{"compound": "tetragonal barium scandium manganese oxide (Ba₂Sc₂MnO₆)", "space_group": "#139", "method": "PET-OMat-S (machine-learned potential)", "remark": "without LO-TO splitting", "top optical phonon [cm⁻¹]": 726}
{"compound": "orthorhombic ordered Hg₀.₅Zn₀.₅Se₀.₅Te₀.₅", "space_group": "#25", "method": "DFT-LDA", "volume [Å³ per atom]": 27.1}
{"compound": "CuSn3O4", "space_group": "P4mm", "method": "r²SCAN+D3(BJ)", "volume [Å³ per atom]": 16.3}
{"compound": "tetragonal ordered AlP₀.₅As₀.₅", "space_group": "#115", "method": "GFN1-xTB (tight binding)", "lowest optical phonon at the zone centre (negative if imaginary) [cm⁻¹]": 85.37}
{"compound": "tetragonal calcium palladium phosphide (CaPd₂P₂)", "space_group": "#139", "system": "+2% (001) biaxial strain", "method": "GGA-PBEsol", "density of states within about 0.2 eV of the Fermi level [states/eV per atom]": 0.349, "energy relative to the unstrained cell [meV/atom]": 6.350, "mean in-plane stress, positive in tension [GPa]": 3.049}
{"compound": "trigonal ordered In₀.₅Al₀.₅P₀.₅Sb₀.₅", "space_group": "#156", "method": "PBE+D3(BJ)", "elastic constant C44 [GPa]": 22.70, "Poisson's ratio (Hill average)": 0.283, "Vickers hardness (empirical estimate) [GPa]": 4.421, "longitudinal speed of sound in a polycrystal [km/s]": 4.660, "transverse speed of sound in a polycrystal [km/s]": 2.563, "elastic Debye temperature [K]": 282.0}
{"compound": "rock-salt AgCl", "space_group": "Fm-3m", "system": "-1.5% uniaxial strain along [110]", "method": "GGA-PBEsol", "mean electron mass [electron masses]": 0.25, "measured": "unstrained AgCl (Fm-3m): electron mass 0.3988 m_e (cyclotron resonance)"}
{"compound": "orthorhombic palladium nickel germanide (PdNiGe₂)", "space_group": "#31", "system": "+0.75% (001) biaxial strain", "method": "PET-OMat-S (machine-learned potential)", "energy relative to the unstrained cell [meV/atom]": 0.826, "mean in-plane stress, positive in tension [GPa]": 1.144}
{"compound": "PtCo3Ge2Si2", "space_group": "Amm2", "method": "GGA-PBEsol", "remark": "doubtful: it includes the strain energy of another functional's geometry", "energy of formation [eV per atom]": -0.34}
{"compound": "cubic ordered Al₀.₇₅Ga₀.₂₅P", "space_group": "#215", "system": "-1.6% (111) biaxial strain", "method": "r²SCAN+D4", "mean electron mass [electron masses]": 0.41}
{"compound": "tetragonal tin titanium sulfide (SnTi₃S₈)", "space_group": "#81", "method": "SevenNet-0 (machine-learned potential)", "shear modulus (Hill average) [GPa]": 5.23, "Young's modulus (Hill average) [GPa]": 11.65, "elastic constant C11 [GPa]": 9.37, "elastic constant C12 [GPa]": -1.58, "elastic constant C13 [GPa]": 4.54, "elastic constant C33 [GPa]": 21.58}
{"compound": "TlGaAlP3", "space_group": "Imm2", "method": "GGA-PBEsol", "hole mass (harmonic mean over directions) [m_e]": 0.172}
{"compound": "cubic Nb₄C₃N", "space_group": "#221", "method": "GGA-PBEsol", "energy of formation [eV per atom]": -0.80}
{"compound": "trigonal GaB₃N₂As₂", "space_group": "#156", "method": "GGA-PBEsol", "energy of formation [eV per atom]": -0.04}
{"compound": "indium nitride (InN)", "method": "HSE", "calculated smallest direct gap [eV]": 0.605, "measured": "band gap 0.7 eV (wurtzite, 298 K, approximate)"}
{"compound": "InGa2AlO6", "space_group": "R3", "system": "R3 order with 50% unlike pairs", "method": "GGA-PBE", "energy of formation [eV per atom]": -2.01}
{"compound": "MnFeCo2Ni4", "space_group": "P-4m2", "method": "r²SCAN", "net moment [μB per atom]": 1.58}
{"compound": "orthorhombic cadmium tin magnesium oxide (CdSnMg₂O₄)", "space_group": "#44", "method": "mBJ", "hole mass (harmonic mean over directions) [m_e]": 0.534}
{"compound": "Heusler TiCo₂Sn", "space_group": "#225", "method": "DFT-LDA", "volume [Å³ per atom]": 13.1, "measured": "volume 13.96 Å³/atom (diffraction)"}
{"compound": "monoclinic ordered Hf₀.₂₅Ti₀.₇₅O₂", "space_group": "#12", "method": "SevenNet-l3i5 (machine-learned potential)", "volume [Å³ per atom]": 11.2}
{"compound": "hexagonal Ti₃Co₃Ge₂Si", "space_group": "#174", "system": "+1% (0001) biaxial strain", "method": "SevenNet-0 (machine-learned potential)", "energy relative to the unstrained cell [meV/atom]": 1.188, "mean in-plane stress, positive in tension [GPa]": 1.344}
{"compound": "tetragonal calcium iron niobium oxide (Ca₂FeNbO₆)", "space_group": "#123", "method": "MACE-MPA-0 (machine-learned potential)", "volume [Å³ per atom]": 12.7}
{"compound": "Ge3N4", "space_group": "P31c", "system": "-0.5% biaxial strain in the (0001) plane", "method": "WC", "calculated smallest direct gap [eV]": 2.678}
{"compound": "orthorhombic vanadium tungsten oxide (VWO₅)", "space_group": "#31", "system": "+1.2% (001) biaxial strain", "method": "DFT-LDA", "net moment [μB per atom]": 0.13}
{"compound": "orthorhombic Pb₃SeO₆", "space_group": "#63", "method": "rev-vdW-DF2", "remark": "doubtful", "hole mass (harmonic mean over directions) [m_e]": 2.906}
{"compound": "Cs2LiGaH4F2", "space_group": "C2/m", "system": "+2% uniaxial strain along [001], other dimensions held", "method": "GGA-PBEsol", "lowest optical phonon at the zone centre (negative if imaginary) [cm⁻¹]": 47.24, "mean electronic relative permittivity": 3.170, "long-wavelength refractive index (mean over directions)": 1.780}
{"compound": "hexagonal tungsten arsenide (WAs₂)", "space_group": "#194", "method": "GGA-PBEsol", "energy of formation [eV per atom]": 0.09}
{"compound": "indium phosphide (InP)", "method": "WC", "hole mass (harmonic mean over directions) [m_e]": 0.106, "measured": "hole mass 0.64 m_e (weighted average)"}
{"compound": "trigonal VPtS₂Se₂", "space_group": "#164", "system": "-0.8% (0001) biaxial strain", "method": "PBE+D3(BJ)", "strain normal to the (0001) plane [%]": 1.314}
{"compound": "TaNiSi", "space_group": "F-43m", "method": "AM05", "bulk modulus [GPa]": 207}
{"compound": "hexagonal Na₃Bi", "space_group": "#194", "method": "GGA-PBEsol", "elastic constant C44 [GPa]": 7.35, "Poisson's ratio (Hill average)": 0.254, "longitudinal speed of sound in a polycrystal [km/s]": 2.929, "transverse speed of sound in a polycrystal [km/s]": 1.683, "elastic Debye temperature [K]": 178.0}
{"compound": "Mn3Ru4AgO12", "space_group": "Im-3", "method": "PBE+U", "volume [Å³ per atom]": 10.9}